Simulation summary

* SrAgSeCl [P4/nmm, tetragonal], constrained to the SrAgTeCl lattice: SCAN0 theoretical band gap 2.67 eV
* Li₃RhO₄ [Cmmm, orthorhombic], -2% equibiaxial strain in (010): PBEsol+SOC theoretical band gap 0.29 eV
* WIrCuAl₃ [P2/m, monoclinic]: HSE06 theoretical band gap 0.00 eV
* RhAsS [P2₁3, cubic]: DD-RSH-CAM theoretical band gap 1.83 eV [experiment: RhAsS (phase not stated): band gap 1.2 eV]
* NaLiZnO2 [P3m1]: mBJ theoretical band gap 4.01 eV
* InGa5Sb6 [P3m1], -2% biaxial strain in the (10-10) plane: r2SCAN+D3(BJ) theoretical band gap 0.00 eV
* CrCo₅ [P-62m, hexagonal], constrained to the CrIr₅ lattice: HISS theoretical band gap 0.00 eV
* Cs₂Ge₂O₃ [R-3m, rhombohedral], constrained to the Cs₂Sn₂O₃ lattice: r2SCAN0 theoretical band gap 2.11 eV
* TiMo₅ [P-1, triclinic]: HSE06 theoretical band gap 0.00 eV
* SnCl₃ [C2/m, monoclinic], under an applied pressure of 8 GPa: HSE06+D3 (remark: doubtful: the cells may differ in a second way, such as a distortion that only some of them made, so their differences needn't come from the stated change) theoretical band gap 2.96 eV
* RhPtAl₂ [Cmmm, orthorhombic]: vdW-DF-cx theoretical band gap 0.00 eV
* Na2LaScSeS3 [Pm], +2% biaxial strain in the (010) plane: r2SCAN50 theoretical band gap 5.31 eV
* ordered CdSe₀.₃₇₅Te₀.₆₂₅ [P3m1, trigonal]: r2SCAN+rVV10 theoretical band gap 0.66 eV
* Ta₄Re [R-3m, rhombohedral]: HSE06 theoretical band gap 0.00 eV
* Hf3ZrCl8 [R3m]: HSE06+D3 theoretical band gap 1.45 eV
* BaCuGe [P6₃/mmc, hexagonal]: r2SCAN+rVV10 theoretical band gap 0.00 eV
* Ti₃AlCN MAX phase [P-3m1, trigonal]: r2SCAN+SOC theoretical band gap 0.00 eV
* FeMn₂CoAl₂ [I4/mmm, tetragonal]: MS-PBEl theoretical band gap 0.00 eV
* delafossite AgInO₂: HSE06 theoretical band gap 1.67 eV [experiment: optical gap 2.1 eV (from a Tauc plot, at an unstated temperature, by diffuse reflectance, on a powder)]
* Ti₄PAsBiSb [P2/m, monoclinic], -1.5% equibiaxial strain in (001): HISS+SOC theoretical band gap 0.00 eV
* Zr2NiAg [Fm-3m]: HSE06 theoretical band gap 0.00 eV
* Hg2TeS [P-4m2]: SOGGA11 (remark: doubtful: so small a gap may close between the k-points) theoretical band gap 0.02 eV
* YSeF [P6₃mc, hexagonal]: HSE06 theoretical band gap 3.52 eV
* Zr3S2Se4 [P-3m1]: HSE06+D3(BJ) theoretical band gap 1.04 eV
* ordered Hf₀.₅Zr₀.₅Mo [P4/mmm, tetragonal]: PBEsol+DMFT theoretical band gap 0.00 eV
* Sn₃NiN [Cmcm, orthorhombic]: HSE06 theoretical band gap 0.00 eV
* AcBr₂I [Cmcm, orthorhombic], uniaxial strain ε = +1% along [010]: PBE0 theoretical band gap 4.50 eV
* CsPb₂F₅ [I4/mmm, tetragonal], uniaxial strain ε = -0.8% along [100]: DD-r2SCANH theoretical band gap 6.42 eV
* Sr₂TeI₂ [P-3m1, trigonal], +1% equibiaxial strain in (0001): LDA theoretical band gap 2.41 eV
* BiSbIn2O6 [R3]: GGA-PBEsol theoretical band gap 2.68 eV
* AgMnInTe₃ [P1, triclinic], +3% (100) biaxial strain, out-of-plane dimension fixed: r2SCANh theoretical band gap 1.16 eV
* Sb₂SO₆ [C2/c, monoclinic], -0.75% equibiaxial strain in (010): PBE0-1/3 theoretical band gap 5.69 eV